PET-MAD-S 1.6+D3(BJ) (machine-learned potential) predicts that the strontium ruthenium oxide SrRu2O6 (space group P-31m, No. 162) (-3% (0001) biaxial strain) has a volume of 13.2 Å³ per atom.
PBEsol gives the Au-Ag compound AuAg4 (space group I4/m, No. 87) (at p = 2.5 GPa) a volume of 16.4 Å³ per atom.
TPSS gives the tin germanide SnGe3 (space group P-4m2, No. 115) (-0.5% (001) biaxial strain) a volume of 26.5 Å³ per atom.
r²SCAN gives TiSi5C6 (space group P3m1, No. 156) a volume of 10.8 Å³ per atom.
r2SCAN+SOC gives the Ca-Cu-Zn compound CaCuZn2 (space group R3m, No. 160) a volume of 19.6 Å³ per atom.
rSCAN predicts that the lead silicide Pb7Si (space group P-43m, No. 215) has a volume of 39.0 Å³ per atom.
MACE-MPA-0 (machine-learned potential) gives Ge5SSeTe3 (space group R3m, No. 160) (remark: doubtful: it relaxed to a cell whose proportions differ from the given one's by over 8%) a volume of 33.3 Å³ per atom.
PET-OMat-S (machine-learned potential) predicts that Mg4IrCu (space group I422) has a volume of 18.3 Å³ per atom.
r2SCAN+rVV10 predicts that Sr2Zn2In2Cd3Ga (space group C2, No. 5) has a volume of 24.0 Å³ per atom.
BEEF-vdW gives LaSeO3H (space group P2_1/m, No. 11) a volume of 19.9 Å³ per atom.
r²SCAN gives the Zr-Cu-Al compound ZrCu6Al (space group P4/mmm, No. 123) a volume of 13.4 Å³ per atom.
LDA predicts that Ca6HfO8 (space group Fm-3m) has a volume of 13.8 Å³ per atom.
PBEsol gives the Mg-Sc-Au compound Mg2ScAu (space group P4mm, No. 99) a volume of 20.1 Å³ per atom.
r2SCAN+SOC predicts that the Ba-Ca-Zn compound BaCaZn (space group P4/mmm, No. 123) has a volume of 36.7 Å³ per atom.
PET-OMAD-S (machine-learned potential) predicts that ScGaN2 (space group P1) has a volume of 12.8 Å³ per atom.
vdW-DF3-opt2 gives CsCu3O2 (space group P-3m1) a volume of 20.2 Å³ per atom. In experiments on CsCu3O2 (P-3m1), the volume is 21.65 Å³/atom (diffraction).
r²SCAN gives CaPdO3 (space group P6322) a volume of 13.5 Å³ per atom.
rVV10 gives ErHBr2 (space group P6_3/mmc, No. 194) a volume of 22.1 Å³ per atom.
mBEEF predicts that the strontium bismuth hafnium oxide SrBi2HfO6 (space group R3, No. 146) (at p = 4 GPa) has a volume of 15.1 Å³ per atom.
LDA predicts that ZnS (zinc sulphide) (space group R3m, No. 160) (+3% (0001) biaxial strain) has a volume of 19.5 Å³ per atom. When unstrained ZnS (10-layer polytype, P63mc) is measured, the volume is 19.76 Å³/atom (diffraction).
PET-MAD-S 1.6 (machine-learned potential) gives RbCdIrI2Br2Cl2 (space group P1, No. 1) a volume of 34.6 Å³ per atom.
r²SCAN gives VH (vanadium monohydride) (space group Cccm, No. 66) a volume of 7.8 Å³ per atom.
LDA+SOC gives Th2N2Se (space group P-3m1, No. 164) a volume of 19.3 Å³ per atom.
PET-MAD-S 1.6 (machine-learned potential) predicts that InBN2 (space group P-4m2, No. 115) (at p = 1.5 GPa) has a volume of 9.9 Å³ per atom.